MgBe2S3 [Cc, monoclinic] was studied in r²SCAN, where its theoretical VBM–CBM gap equals 3.62 eV.
Y3Au2Zn3 [Cmcm, orthorhombic] was studied in HSE12, where its theoretical VBM–CBM gap equals 0.00 eV.
Within r²SCAN, Au2MgGeS3Se [Cm] is found to have a theoretical VBM–CBM gap of 0.90 eV.
Within HSE06, an ordered InTe0.5S0.5(110) slab [Pmn2_1, orthorhombic] (9.4 Å thin film) (remark: doubtful) is found to have a theoretical VBM–CBM gap of 1.34 eV.
Within HSE12s, the (001) surface of Ag2CuIn4 [C2/m] (16.2 Å film) is found to have a theoretical VBM–CBM gap of 0.00 eV.
a TiRu4Ge3(100) slab [I4/mmm, tetragonal] (10.6 Å thin film) was studied in HSE06, where its theoretical VBM–CBM gap equals 0.00 eV.
The (010) facet of cadmium metastannate (CdSnO3) [P2_1/m, monoclinic] (9.8 Å thin film) was studied in HSE06, where its theoretical VBM–CBM gap equals 2.35 eV. Experiment gives bulk CdSnO3 (Pnma) an optical gap of 3.0 eV (at an unstated temperature).
a V2PtSi2(100) slab [P4/mbm, tetragonal] (6.2 Å thin film) was studied in HSE06, where its theoretical VBM–CBM gap equals 0.00 eV.
Within vdW-DF-cx, a Sr2RhGa(11-20) slab [R3m, rhombohedral] (8.6 Å thin film) is found to have a theoretical VBM–CBM gap of 0.00 eV.
Within HSE06, an ordered Mg0.2Zn0.8O(010) slab [Immm, orthorhombic] (6.4 Å thin film) is found to have a theoretical VBM–CBM gap of 2.78 eV. When Mg0.2Zn0.8O (alloy, wurtzite, P63mc) is measured, the optical gap is 3.75 eV (film, 300 K, nominal composition, Mg fraction 0.1725 by EDX, Tauc plot of absorption).
Within HISS, a FrAgF5(100) slab [C2/m, monoclinic] (8.9 Å thin film) is found to have a theoretical VBM–CBM gap of 0.00 eV.
Within r2SCAN+D3(BJ), a Sn5S6(110) slab [C2/m, monoclinic] (11.8 Å thin film) (remark: doubtful: the cells may differ in a second way, such as a distortion that only some of them made, so their differences needn't come from the stated change) is found to have a theoretical VBM–CBM gap of 0.91 eV.
Ti2NbTaCo4Si4 [Pmm2, orthorhombic] was studied in HSE06, where its theoretical VBM–CBM gap equals 0.00 eV.
Within r²SCAN, a Mg5Bi(10-10) slab [R32, rhombohedral] (4.8 Å thin film) is found to have a theoretical VBM–CBM gap of 0.00 eV.
Within HSE06, a Th2Ge(101) slab [I4/mcm, tetragonal] (11.6 Å thin film) is found to have a theoretical VBM–CBM gap of 0.00 eV.
CsNa2CuO2 [Fmmm, orthorhombic] was studied in r²SCAN, where its theoretical VBM–CBM gap equals 2.35 eV.